Calculated properties

Compound & Space group & Case & Functional & Remark & Result & measured \\
\hline
SrPbCu2Sb2 & P-3m1, #164 & - & PET-OMat-S (machine-learned potential) & - & elastic constant C44 26.57 GPa; ν (Hill average) 0.269; longitudinal acoustic velocity (polycrystalline average) 3.458 km/s; transverse elastic wave velocity in the polycrystal 1.942 km/s; elastic Debye temperature θD 217.7 K & - \\
GaI & C2/m, #12 & - & DFT-LDA & without LO-TO splitting & highest optical phonon frequency at Γ 326 cm⁻¹ & - \\
TiNbAlC & P63mc, #186 & - & PBEsol+SOC & doubtful: it includes the strain energy of another functional's geometry & relative energy vs. the P-6m2 polymorph 0.95 meV/atom & - \\
Na2SO4 & I-42m, #121 & - & PET-OMat-S (machine-learned potential) & - & average volume per atom 17 Å³/atom & Na2SO4 (Cmcm): volume = 12.57 Å³/atom (diffraction) \\
Hf3Rh2Cu & P4/mmm, #123 & - & optB86b-vdW & - & ΔEf -0.6 eV atom⁻¹ & - \\
CdPbF6 & R-3, #148 & - & DFT-LDA & - & calculated smallest valence-to-conduction band gap at the same k-point 2.236 eV & - \\
Ti8PbGe3 & Imm2, #44 & external pressure of 5 GPa & DFT-LDA & - & density of states N(E) averaged over approximately EF ± 0.4 eV 0.841 states/eV per atom & - \\
InAl3Sb4 & Pmm2, #25 & - & SevenNet-l3i5 (machine-learned potential) & without LO-TO splitting & highest optical phonon frequency at Γ 276 cm⁻¹ & - \\